Q: What does HSE give for triclinic Bi12MoSb11Te36 in P1, #1?
A: The theoretical bandgap energy is 0.61 eV.

Q: What does HSE give for monoclinic Sr5O2(AsO4)2 in P2_1, #4?
A: The theoretical minimum vertical gap between the valence and conduction bands is 4.27 eV and the D_calc is 4.40 g cm⁻³.

Q: What does r²SCAN give for trigonal BaPbO2 in P3_121, #152?
A: The total magnetic moment per atom is 0.00 μ_B/atom.

Task: estimate the r²SCAN result for NiIr3Pt3Ag3 in R-3m.
Answer: formation energy 0.16 eV atom⁻¹

Q: What does r²SCAN give for monoclinic KBa2IrO6 in P2_1/c, #14?
A: The total magnetic moment per atom is 0.00 μ_B/atom.

Task: estimate the HSE result for tetragonal Mg2ZnBeTe4 in I-4, #82.
Answer: average volume per atom 29.4 A^3/atom

When MgSO4 (Pnma) is measured, the formation enthalpy is -1290 kJ/mol (powder, 298.15 K, HCl solution calorimetry by Ko and Daut).
Task: estimate the HSE result for MgSO4 in Pnma.
Answer: formation energy -2.03 eV atom⁻¹

Q: What does r²SCAN give for monoclinic Li8Zr7N12 in C2/m, #12?
A: The D_calc is 4.89 g cm⁻³, the E_hull (compound itself excluded from the hull) is 21 meV/atom and the cohesive energy (E_coh) is 5.54 eV atom⁻¹.

Task: estimate the r²SCAN+rVV10 result for Ti5Fe2Ru8Sn2Si3 in C2/m.
Answer: total magnetic moment per atom 0.00 μ_B/atom

Q: What does r²SCAN give for orthorhombic Mg2NiIr2Ga in Cmcm, #63?
A: The bulk modulus is 162 GPa.

Task: estimate the r²SCAN result for monoclinic Cu2Ta4O11 in P2_1/c, #14.
Answer: shear modulus 49 GPa and E-modulus 136 GPa

Task: estimate the r²SCAN result for monoclinic La2TaO5(OH) in P2_1, #4.
Answer: electron self-trapping energy 0.73 eV, separation between the self-trapped electron level and the bottom of the conduction band 1.81 eV and depth of the self-trapped electron level on Ta 1.81 eV

Q: What does r²SCAN give for trigonal WAl12 in P3, #143?
A: The formation energy is -0.05 eV atom⁻¹.

Q: What does HSE give for PON in I212121?
A: The theoretical minimum vertical gap between the valence and conduction bands is 7.25 eV.

Q: What does GGA-PBEsol give for LaHf6N9 in P-31m?
A: The total magnetic moment per atom is 0.00 μ_B/atom.

Q: What does r²SCAN give for monoclinic K2MnPt9Si5 in C2, #5?
A: The highest magnetic moment on any atom is 4.24 Bohr magnetons, the spontaneous magnetization is 0.00 T, the magnitude of the spin polarisation P at the Fermi energy is 0.00 % and the ferromagnetic stabilization energy relative to the lowest competing magnetic order is -23 meV per magnetic atom.

Q: What does r²SCAN+rVV10 give for trigonal Na2La2Th5 in P-3m1, #164 (face: (0 0 1))?
A: The contribution of {0001} to the surface area of the equilibrium crystal shape (ECS) is 60 %.

Q: What does r²SCAN+U+rVV10 give for orthorhombic Ba4Cu3O6(O2) in Cmcm, #63?
A: The highest magnetic moment on any atom is 0.56 Bohr magnetons, the spontaneous magnetization is 0.00 T and the ferromagnetic stabilization energy relative to the lowest competing magnetic order is -163 meV per magnetic atom.

Q: What does HSE give for tetragonal CsZr2N3 in I4/mmm, #139?
A: The formation energy is -1.25 eV atom⁻¹.

Q: What does r²SCAN give for a (312)-oriented tetragonal LiMnSe2 surface in I-42d, #122?
A: The surface energy is 0.45 J m⁻².

Q: What does r²SCAN+rVV10 give for orthorhombic LiCuSnTe2 in Pnma, #62?
A: The average volume per atom is 24.7 A^3/atom.

Task: estimate the r²SCAN result for rutile VO2 in P42/mnm (face: (0 0 1)).
Answer: mean specific surface energy of the Wulff polyhedron 0.45 J m⁻², Wulff area fraction of the main facet family 78 %, ECS flatness 1, particle elongation (Gibbs–Wulff construction) 3.02, sphericity (Wulff construction) 0.76 and E_form (5 nm NP) -2.581 eV atom⁻¹

Q: What does r²SCAN give for rhombohedral Pb4Ho3LuO14 in R-3m, #166?
A: The E_b (hydrogenic donor) is 11.2 meV, the a_B* of a hydrogen-like donor is 29.8 angstrom and the ε_static (point-charge screening) is 21.6.

Q: What does r²SCAN+rVV10 give for Pt2In3 in P-3m1?
A: The average volume per atom is 19.9 A^3/atom.